Computed values

Task: estimate the DFT (r2SCAN) result for Mg2Rh in I4/mmm.
Answer: mean linear expansion coefficient α at 1000 K 12.8 ×10⁻⁶ K⁻¹

Task: estimate the DFT (r2SCAN) result for pyrochlore In2Si2O7.
Answer: mean linear expansion coefficient α at 1000 K 9.8 ×10⁻⁶ K⁻¹ and mean linear expansion coefficient α at 1300 K 9.9 ×10⁻⁶ K⁻¹

Q: What does DFT (r2SCAN) give for Ga2GeSe in I-42d?
A: The mean linear expansion coefficient α at 1000 K is 9.6 ×10⁻⁶ K⁻¹ and the mean linear expansion coefficient α at 1300 K is 9.6 ×10⁻⁶ K⁻¹.

Q: What does DFT (r2SCAN) give for Y3Pd2Si3 in Cmcm?
A: The mean linear expansion coefficient α at 100 K is 8.7 ×10⁻⁶ K⁻¹, the mean linear expansion coefficient α at 200 K is 11.7 ×10⁻⁶ K⁻¹, the mean linear expansion coefficient α at 300 K is 12.5 ×10⁻⁶ K⁻¹, the mean linear expansion coefficient α at 400 K is 12.8 ×10⁻⁶ K⁻¹, the mean linear expansion coefficient α at 500 K is 12.9 ×10⁻⁶ K⁻¹ and the mean linear expansion coefficient α at 700 K is 13.0 ×10⁻⁶ K⁻¹.

Task: estimate the DFT (r2SCAN) result for BaAl4Sb2O12 in I4/m.
Answer: mean linear expansion coefficient α at 1000 K 8.2 ×10⁻⁶ K⁻¹ and mean linear expansion coefficient α at 1300 K 8.3 ×10⁻⁶ K⁻¹

Task: estimate the DFT (r2SCAN) result for CaNb3O6 in Immm.
Answer: mean linear expansion coefficient α at 1000 K 8.1 ×10⁻⁶ K⁻¹ and mean linear expansion coefficient α at 1300 K 8.1 ×10⁻⁶ K⁻¹

Task: estimate the DFT (r2SCAN) result for L12 TaRh3 in Pm-3m.
Answer: mean linear expansion coefficient α at 100 K 5.0 ×10⁻⁶ K⁻¹, mean linear expansion coefficient α at 200 K 7.0 ×10⁻⁶ K⁻¹, mean linear expansion coefficient α at 300 K 7.5 ×10⁻⁶ K⁻¹, mean linear expansion coefficient α at 400 K 7.7 ×10⁻⁶ K⁻¹, mean linear expansion coefficient α at 500 K 7.8 ×10⁻⁶ K⁻¹ and mean linear expansion coefficient α at 700 K 7.9 ×10⁻⁶ K⁻¹

Task: estimate the DFT (r2SCAN) result for Fe2AlB2 MAB phase.
Answer: mean linear expansion coefficient α at 100 K 2.3 ×10⁻⁶ K⁻¹, mean linear expansion coefficient α at 200 K 5.5 ×10⁻⁶ K⁻¹, mean linear expansion coefficient α at 300 K 7.2 ×10⁻⁶ K⁻¹, mean linear expansion coefficient α at 400 K 8.1 ×10⁻⁶ K⁻¹, mean linear expansion coefficient α at 500 K 8.6 ×10⁻⁶ K⁻¹ and mean linear expansion coefficient α at 700 K 9.0 ×10⁻⁶ K⁻¹
Measurements on Fe2AlB2 (Cmmm) find a linear thermal expansion coefficient of 13.5 10⁻⁶/K (polycrystal, 295 to 1348 K, dilatometry).

Q: What does DFT (r2SCAN) give for GaNbO4 in C2/m?
A: The mean linear expansion coefficient α at 200 K is 2.8 ×10⁻⁶ K⁻¹, the mean linear expansion coefficient α at 300 K is 4.0 ×10⁻⁶ K⁻¹, the mean linear expansion coefficient α at 400 K is 4.6 ×10⁻⁶ K⁻¹, the mean linear expansion coefficient α at 500 K is 5.0 ×10⁻⁶ K⁻¹, the mean linear expansion coefficient α at 700 K is 5.4 ×10⁻⁶ K⁻¹ and the mean linear expansion coefficient α at 1000 K is 5.6 ×10⁻⁶ K⁻¹.

Task: estimate the r²SCAN+rVV10 result for hexagonal GaTe in P63/mmc.
Answer: mean linear expansion coefficient α at 100 K 8.1 ×10⁻⁶ K⁻¹, mean linear expansion coefficient α at 200 K 10.0 ×10⁻⁶ K⁻¹, mean linear expansion coefficient α at 300 K 10.5 ×10⁻⁶ K⁻¹, mean linear expansion coefficient α at 400 K 10.7 ×10⁻⁶ K⁻¹, mean linear expansion coefficient α at 500 K 10.8 ×10⁻⁶ K⁻¹ and mean linear expansion coefficient α at 700 K 10.8 ×10⁻⁶ K⁻¹

Q: What does DFT (r2SCAN) give for LiMgPdSn-type MnFeCoSi?
A: The mean linear expansion coefficient α at 100 K is 3.7 ×10⁻⁶ K⁻¹, the mean linear expansion coefficient α at 200 K is 7.5 ×10⁻⁶ K⁻¹, the mean linear expansion coefficient α at 300 K is 8.9 ×10⁻⁶ K⁻¹, the mean linear expansion coefficient α at 400 K is 9.5 ×10⁻⁶ K⁻¹, the mean linear expansion coefficient α at 500 K is 9.8 ×10⁻⁶ K⁻¹ and the mean linear expansion coefficient α at 700 K is 10.2 ×10⁻⁶ K⁻¹.

Task: estimate the DFT (r2SCAN) result for Ca2YW2O8(AsO4) in I41/a.
Answer: mean linear expansion coefficient α at 1000 K 12.8 ×10⁻⁶ K⁻¹

Task: estimate the DFT (r2SCAN) result for monoclinic Cu2SiS3 in Cc.
Answer: mean linear expansion coefficient α at 1000 K 12.5 ×10⁻⁶ K⁻¹

Task: estimate the DFT (r2SCAN) result for YAl7N8 in Cm.
Answer: mean linear expansion coefficient α at 200 K 1.9 ×10⁻⁶ K⁻¹, mean linear expansion coefficient α at 300 K 3.4 ×10⁻⁶ K⁻¹, mean linear expansion coefficient α at 400 K 4.4 ×10⁻⁶ K⁻¹, mean linear expansion coefficient α at 500 K 5.0 ×10⁻⁶ K⁻¹, mean linear expansion coefficient α at 700 K 5.6 ×10⁻⁶ K⁻¹ and mean linear expansion coefficient α at 1000 K 5.9 ×10⁻⁶ K⁻¹

Q: What does DFT (r2SCAN) give for Bi2Ge3O9 in P63/m?
A: The mean linear expansion coefficient α at 1000 K is 5.9 ×10⁻⁶ K⁻¹ and the mean linear expansion coefficient α at 1300 K is 5.9 ×10⁻⁶ K⁻¹.

Q: What does DFT (r2SCAN) give for theta-Al2O3?
A: The mean linear expansion coefficient α at 1300 K is 7.2 ×10⁻⁶ K⁻¹.